Calculated properties

Rb3Ca2MgBi3 in Cmme, orthorhombic was studied in hybrid DFT (HSE06), where its theoretical minimum vertical gap between the valence and conduction bands equals 1.38 eV. Na2In2SnS6 in I-42d was studied in r2SCAN+rVV10, where its formation energy equals -0.88 eV per atom. K5Au4O8F in Pmmm, orthorhombic was studied in DFT (r2SCAN), where its formation energy equals -1.12 eV per atom. K2NaWF6 in Fm-3m was studied in DFT (r2SCAN) (remark: the magnetic order is undecided), where its magnetic moment per atom equals 0.00 Bohr magnetons per atom. Within hybrid DFT (HSE06), IrSbP in P21212, orthorhombic is found to have a theoretical minimum vertical gap between the valence and conduction bands of 1.28 eV. YAs2P3 in P21/m was studied in DFT (r2SCAN), where its ρ equals 4.16 g/cm³, its energy relative to competing phases equals 115 meV atom⁻¹ and its E_coh equals 3.86 eV per atom. Within DFT (r2SCAN), Sr2MnRhO6 in P21/c, monoclinic is found to have a maximum atomic magnetic moment μ_max of 2.44 μB, a μ_0M of 0.40 T and an abs((N_↑ − N_↓)/(N_↑ + N_↓)) at E_F of 100 %. Within DFT (r2SCAN), Zn2In2Te5 in C2, monoclinic is found to have a ρ of 5.55 g/cm³, an energy relative to competing phases of 14 meV atom⁻¹ and an E_coh of 2.63 eV per atom. Within HSE06+D3, SrIBr in Pnma is found to have a formation energy of -2.21 eV per atom. Within DFT (r2SCAN), YCoC2 in Cc, monoclinic is found to have a formation energy of -0.39 eV per atom. Within DFT (r2SCAN), half-Heusler GdAuPb is found to have a B_0 of 77 GPa. Within DFT (r2SCAN), B19 MgCd is found to have a magnetic moment per atom of 0.00 Bohr magnetons per atom. Within DFT (r2SCAN), YRe4B4 in P42/n, tetragonal is found to have a ρ of 12.63 g/cm³, an energy relative to competing phases of 37 meV atom⁻¹, an E_coh of 6.98 eV per atom and a Fermi-level density of states of 0.39 per eV per atom. Within r2SCAN+rVV10 fit to orders, mean field, CrTeI in I41md, tetragonal (transition: Curie) is found to have a Curie temperature T_C in the mean-field approximation (energy-mapping method) of 521 K. K2CoO2 in Ibam, orthorhombic was studied in DFT (r2SCAN), where its maximum atomic magnetic moment μ_max equals 2.31 μB, its μ_0M equals 0.00 T and its energy change from FM to the most stable non-FM ordering equals -35 meV per magnetic atom. TiIr3Te6 in P-31c was studied in DFT (r2SCAN), where its formation energy equals -0.44 eV per atom. Within DFT (r2SCAN), RbF·2H2O in Fmm2, orthorhombic is found to have a ρ of 2.63 g/cm³, an energy relative to competing phases of 15 meV atom⁻¹ and an E_coh of 3.58 eV per atom. TlB3O6 in C2, monoclinic was studied in r2SCAN+rVV10, where its formation energy equals -2.12 eV per atom. Na2Co3I8 in R-3m was studied in r2SCAN+U, where its maximum atomic magnetic moment μ_max equals 2.65 μB, its μ_0M equals 0.00 T and its energy change from FM to the most stable non-FM ordering equals -1 meV per magnetic atom. Within DFT (r2SCAN), LiCoAs in P4/nmm, tetragonal is found to have a V/N of 14.0 Å^3/atom. Within DFT (r2SCAN), UAu2Bi6 in P-3m1, trigonal is found to have a formation energy of -0.12 eV per atom. Within r2SCAN+rVV10, RbYbI3 in Pnma is found to have a ρ of 5.27 g/cm³, an energy relative to competing phases of -16 meV atom⁻¹ and an E_coh of 3.24 eV per atom. Within DFT (r2SCAN), Tl2HgGeSe4 in I-42m, tetragonal is found to have a modulus of elasticity in shear of 11 GPa and a Young's modulus E of 30 GPa. Within r2SCAN+rVV10, BaMgSiS4 in Ama2, orthorhombic is found to have a theoretical band-gap energy of 3.67 eV. Within r2SCAN+rVV10, LiTcO4·3H2O in P63mc, hexagonal is found to have a formation energy of -1.37 eV per atom. Lu3RhAl5 in P-62m, hexagonal was studied in DFT (r2SCAN), where its ρ equals 7.29 g/cm³, its E_coh equals 4.75 eV per atom and its Fermi-level density of states equals 0.312 per eV per atom. CsMn2Au4Zn2 in C2/m, monoclinic was studied in DFT (r2SCAN), where its formation energy equals -0.26 eV per atom. diphosphine in P21/c, monoclinic was studied in hybrid DFT (HSE06), where its theoretical minimum vertical gap between the valence and conduction bands equals 4.23 eV. Within DFT (r2SCAN), Fe4(OH)3Cl5 in P1, triclinic is found to have a maximum atomic magnetic moment μ_max of 3.39 μB, a μ_0M of 0.00 T and an energy change from FM to the most stable non-FM ordering of -2 meV per magnetic atom. Within DFT (PBE), Na2Ca2(CO3)3 in Amm2, orthorhombic is found to have a magnetic moment per atom of 0.00 Bohr magnetons per atom. hexagonal Rb3Bi in P63/mmc was studied in hybrid DFT (HSE06), where its theoretical band-gap energy equals 0.29 eV. Within hybrid DFT (HSE06), lithium cesium molybdate in F-43m, cubic is found to have a theoretical minimum vertical gap between the valence and conduction bands of 6.12 eV, a ρ of 3.32 g/cm³ and an energy relative to competing phases of -29 meV atom⁻¹. When it is measured, the optical gap is 4.2 eV (single crystal, optical absorption edge).